- TiSiC2 in P3m1, no. 156, (0001)-plane biaxial strain: -1%: LDA cell volume per atom 11.2 A^3/atom
- Co2GeSi in P4/mmm: PBEsol cell volume per atom 11.2 A^3/atom
- MgH2 in Imma, no. 74, starting from the Imma phase: PBEsol cell volume per atom 16.7 A^3/atom; vs observed: MgH2 (P42/mnm): volume 10.27 Å³/atom (diffraction)
- B2 CoAl: AM05 cell volume per atom 11.2 A^3/atom
- wurtzite ZnTe in P63mc, no. 186: PET-OMat-S (machine-learned potential) cell volume per atom 29.6 A^3/atom; vs observed: volume 27.59 Å³/atom (diffraction)
- rock-salt SnS in Fm-3m: AM05 cell volume per atom 23.7 A^3/atom; vs observed: volume 24.39 Å³/atom (diffraction)
- Zn7S4Se3 in R3m, -0.8% biaxial strain in the (0001) plane: PBEsol cell volume per atom 20.3 A^3/atom
- Mo3ReS4Se4 in P3m1, no. 156, P = 4 GPa: PBE+D3(BJ) cell volume per atom 17.2 A^3/atom
- SnO2 in P3221, no. 154: PET-MAD-S 1.6 (machine-learned potential) cell volume per atom 16.8 A^3/atom; vs observed: SnO2 (P42/mnm): volume 11.91 Å³/atom (diffraction)
- hexagonal CdTe in P63mc, no. 186: LDA cell volume per atom 33.6 A^3/atom; vs observed: CdTe (F-43m): volume 34.01 Å³/atom (diffraction)
- MoWS4 in C2/m, -1% biaxial strain in the (100) plane: PBE+D3(BJ) cell volume per atom 17.1 A^3/atom
- RuO2 in P42/mnm, -1.2% biaxial strain in the (001) plane: PBEsol cell volume per atom 10.1 A^3/atom; vs observed: unstrained RuO2 (P42/mnm): volume 10.46 Å³/atom (diffraction)